DFT results

| compound | space group | system | functional | result | observed |
|---|---|---|---|---|---|
| AgLiSiS3 | P2_1/c | - | r2SCAN+rVV10 | bulk modulus K 46 GPa | - |
| Pt2MgLi | Fm-3m | (331) slab | r2SCAN | surface energy σ 1.60 J m-2 | - |
| Ga3Ni2CoTi3 | P-6 | - | r2SCAN | ρ 7.20 g/cc; energy relative to the most stable decomposition products -8 meV/atom; cohesive energy per atom 4.63 eV per atom; electronic DOS g(E_F) 0.27 per eV per atom | - |
| Rh2HfSn | P63/mmc | - | r2SCAN | bulk modulus K 183 GPa | - |
| AlSc4N3 | Cmcm | point defect v(Sc)^0 | r2SCAN | total magnetic moment difference (cell with one vacancy minus perfect cell) -1.52 μ_B | - |
| Ca3CdO4 | P4/mmm | N on O's site | the study of a defect (r2SCAN+rVV10, against HSE06's band edges) | E_f(defect) at E_F = (E_V + E_C)/2 for the most favorable chemical potentials 3.25 eV | - |
| ZnF2 | I-42d | - | HSE06 | volume 25.5 Å³/atom | ZnF2 (P42/mnm): volume = 11.56 Å³/atom (diffraction) |
| Os3Nd2CaSi9 | Fmm2 | point defect v(Ca)^0, at the Ca-rich extreme | r2SCAN | formation energy 3.99 eV | - |
| TcAg24Sb7O31F | P1 | - | r2SCAN | ρ 7.55 g/cc; energy relative to the most stable decomposition products 41 meV/atom; cohesive energy per atom 3.63 eV per atom | - |
| Ru2SrSi2 | I4/mmm | - | r2SCAN | spin polarization P of the electric current (P < 0 for minority spin) 0.00 %; min. plasma freq. over all directions 2.64 eV; largest plasma energy ħω_p along any direction 3.11 eV; ρ × λ 25.4 10⁻¹⁶ Ω m²; product of bulk resistivity and mean free path along the most favourable axis 22.9 10⁻¹⁶ Ω m²; ρ_0λ along the worst transport axis 32.9 10⁻¹⁶ Ω m² | - |
| IrRh5Se8 | P2 | - | r2SCAN | formation energy per atom -0.46 eV per atom | - |
| PrIr4Hg2B2 | P-31m | - | r2SCAN | ρ 14.84 g/cc; electronic DOS g(E_F) 0.382 per eV per atom | - |
| GaFe8 | C2/m | (310) slab | r2SCAN | vacuum work function 3.93 eV | - |
| Ba8V15TcO64Se8 | Pm | - | r2SCAN | formation energy per atom -2.29 eV per atom | - |
| CaScO2 | R-3m | - | r2SCAN | ρ 4.01 g/cc; energy relative to the most stable decomposition products 90 meV/atom; cohesive energy per atom 6.09 eV per atom; electronic DOS g(E_F) 0.32 per eV per atom | - |
| pyrite-type GeN2 | - | - | r2SCAN, without spin-orbit coupling, over all directions | electron effective mass 0.55 m0 | - |
| ReW2Si6 | Fmmm | - | r2SCAN | formation energy per atom -0.28 eV per atom | - |
| Pt2Ta8C7 | P4/mmm | - | r2SCAN | bulk modulus K 301 GPa | - |
| AlPd5Te2 | I4/mmm | - | r2SCAN | ρ 8.44 g/cc; cohesive energy per atom 4.11 eV per atom; electronic DOS g(E_F) 0.408 per eV per atom | - |
| Al2NbTi | Amm2 | - | r2SCAN | magnetic moment 0.00 Bohr magnetons per atom | - |
| RhTcV6 | I4/mmm | - | r2SCAN | formation energy per atom -0.33 eV per atom | - |
| HfNa8Si6O18 | R-3m | - | r2SCAN | formation energy per atom -2.78 eV per atom | - |
| Ag3Y3Ba2NaTe9 | Cmcm | (010) slab | PBEsol | surface energy σ 0.33 J m-2 | - |
| Sn5In2Ni9K2 | P-3m1 | - | r2SCAN+rVV10 | bulk modulus K 54 GPa | - |